Computed values

Calculations on Ag3 Sn1 (Pm-3m, no. 221) with WC (remark: doubtful) yield a near-Fermi-level density of states (DOS, window half-width ≈ 0.2 eV) of 0.287 states/eV per atom.

Calculations on ordered ZnSe0.5Te0.5 (P-4m2, no. 115) (at a pressure of 6 GPa) with GGA-PBEsol yield a unit cell dimension a of 4.033 angstrom, a lattice parameter c of 5.664 angstrom, a density of 6.079 g/cm^3, an average nearest-neighbor distance of 2.434 angstrom, a shortest bond length from Zn to its first coordination sphere of 2.403 angstrom and a distance from zinc to the furthest atom in its first coordination sphere of 2.529 angstrom.

With PET-OMAD-S (machine-learned potential), we obtain for sulvanite Cu3NbTe4 (remark: without LO-TO splitting) a highest phonon wavenumber at q = 0 (without LO–TO splitting) of 256 cm⁻¹.

Calculations on TiMoSi (P3m1) with GGA-PBEsol (remark: without LO-TO splitting) yield a highest phonon wavenumber at q = 0 (without LO–TO splitting) of 421 cm⁻¹.

With rSCAN, we obtain for Nb (remark: doubtful) a near-Fermi-level density of states (DOS, window half-width ≈ 0.4 eV) of 1.311 states/eV per atom.

With DFT-LDA, we obtain for WC-type NbN a bulk elastic modulus of 354 GPa. When NbN (hexagonal epsilon-NbN, P63/mmc) is measured, the bulk modulus is 373.3 GPa (ceramic, 300 K, ultrasonic interferometry).

With GGA-PBEsol, we obtain for Al1 Cu1 Ir1 (F-43m, no. 216) a density of 10.50 g/cm^3, an average nearest-neighbor distance of 2.440 angstrom, a unit cell dimension a of 5.634 angstrom and an Ir-site bond length averaged over the 4 nearest neighbours of 2.440 angstrom.

With GGA-PBEsol, we obtain for wurtzite ZnTe (-3.6% (0001) biaxial strain) a lowest zone-centre optic mode frequency (negative when imaginary) of 34.55 cm⁻¹, an orientation-averaged phonon thermal conductivity at 300 K of 15.41 W m-1 K-1, a phonon thermal conductivity perpendicular to the c-axis at 300 K of 15.10 W m-1 K-1 and a directionally averaged lattice thermal conductivity at 300 K without isotope scattering of 16.16 W m-1 K-1. When unstrained ZnTe (F-43m) is measured, the thermal conductivity is 13.21 W/(m K) (295 K, photopyroelectric diffusivity and effusivity) and the thermal conductivity is 18 W/(m K) (300 K).

Calculations on NaCl-type BaTe with PBE+D3(BJ) yield a theoretical band gap of 1.5 eV.

With WC, we obtain for TiVCN (P3m1) a volume of 9 A^3/atom.

Calculations on ZrO2 (P42/nmc) with rVV10 yield a theoretical min. direct gap of 4.064 eV. As measured, ZrO2 (tetragonal, P42/nmc) has a smallest direct gap of 5.87 eV (film, nanostructure, 5 nm layers in Al2O3 nanolaminate, Al2O3 absorption subtracted, optical transmission and reflection).

Calculations on Se1 Zn1 (+0.8% (001) biaxial strain) with Stillinger-Weber (force field) yield an energy relative to the unstrained structure of 0.841 meV atom⁻¹ and a mean in-plane stress (negative in compression) of 0.745 GPa.

With PBEsol on HSE06 bands+SOC, we obtain for Al1 B1 N1 P1 (P3m1, no. 156) a basal-plane μ_p at 300 K of 252.9 cm2/V·s, a hole drift mobility μ_p (∥ c, T = 300 K) of 47.50 cm2/V·s, a hole mobility parallel to the applied stress at 300 K of 252.9 cm2/V·s and a mean hole mobility transverse to the applied stress at 300 K of 150.2 cm2/V·s.

With WC, we obtain for rock salt SrO a theoretical min. direct gap of 3.283 eV. Experimentally, it has a smallest direct gap of 5.79 eV (NaCl structure, 2 K, at X).

Calculations on CsCl-type CaHg (Pm-3m) with GGA-PBEsol yield a theoretical band gap of 0.0 eV. Experiment gives it a band gap of 0 eV (B2 (CsCl type), a metal, no gap).

Calculations on B3 AlP with GGA-PBEsol yield an orientation-averaged phonon thermal conductivity at 300 K of 85.19 W m-1 K-1 and a directionally averaged lattice thermal conductivity at 300 K without isotope scattering of 85.19 W m-1 K-1. When it is measured, the thermal conductivity is 92 W/(m K) (cubic).